HfOS (P213): theory against experiment

Lattice constant a: experiment: 5.682 Å (single crystal, X-ray diffraction) | calculated: DFT (PBEsol) 5.629 Å; r2SCAN meta-GGA 5.681 Å; DFT (PBE) 5.695 Å